First-principles data

We ran DD-RSH-CAM with spin-orbit coupling on AgCd$_2$AlTe$_4$ (space group No. 121) and found that its calculated E$_{gap}$ is 1.98 eV. We ran r²SCAN+U on MnFe2O4 (space group Imma) and found that its mass density is 4.99 g/cc and its energy above the lowest-energy combination of other phases is 30 meV/atom. Experimentally, MnFe2O4 (jacobsite, Fd-3m) has a density of 5.1 g/cm³. We ran r2SCAN on Sr-åkermanite (Sr$_2$MgSi$_2$O$_7$) (space group No. 113) and found that its B$_0$ is 95 GPa. When it is measured, the bulk modulus is 107 GPa (high-pressure synchrotron X-ray diffraction). When Sr$_2$Pd$_4$Zn$_5$ (space group No. 69) is calculated with r2SCAN, the mass density is 7.18 g/cc, the energy above the lowest-energy combination of other phases is 26 meV/atom, the E$_{coh}$ is 3.04 eV atom⁻¹ and the Fermi-level density of states is 0.29 per eV per atom. We ran r2SCAN on Pt2CuSn (space group P4/mmm) and found that its shear modulus is 62 GPa and its Young's modulus is 168 GPa. When FeRh7 (space group Fm-3m) is calculated with r2SCAN, the average volume per atom is 13.6 Å³ per atom. When FeIr$_7$ (space group No. 225) is calculated with r2SCAN, the magnetic moment is 0.00 μB per atom. We ran r2SCAN on HfTiC$_2$ (space group No. 166) and found that its calculated E$_{gap}$ is 0.00 eV. We ran r2SCAN on NiV$_9$O$_{15}$ (space group No. 2) and found that its shear modulus is 77 GPa and its Young's modulus is 208 GPa. When Ag$_2$MnSiSe$_4$ (space group No. 31) is calculated with HSE06, the heat of formation is -0.56 eV atom⁻¹. We ran r2SCAN on BaPtSi$_3$ (space group No. 107) and found that its shear modulus is 58 GPa and its Young's modulus is 145 GPa. When scheelite-type CaZnF$_4$ is calculated with HSE06, the HSE06 bulk modulus is 71.7 GPa, the shear modulus (HSE06) is 26 GPa and the HSE06 Young's modulus is 70 GPa. We ran r²SCAN+rVV10 on RbK(OH)$_2$ (space group No. 4) and found that its mass density is 3.07 g/cc, its energy above the lowest-energy combination of other phases is 4 meV/atom and its E$_{coh}$ is 3.48 eV atom⁻¹. When Au2SiSe3 (space group P21/c) is calculated with r2SCAN, the magnetic moment is 0.00 μB per atom. When Cu$_3$AsS$_4$ (space group No. 121) is calculated with r2SCAN, the mass density is 4.51 g/cc, the energy above the lowest-energy combination of other phases is 22 meV/atom and the E$_{coh}$ is 3.57 eV atom⁻¹. In experiments on it, the density is 4.4 g/cm³ (luzonite, specific gravity of mineral). When Ho$_3$Cu$_4$Ge$_4$ (space group No. 71) is calculated with r2SCAN, the heat of formation is -0.70 eV atom⁻¹.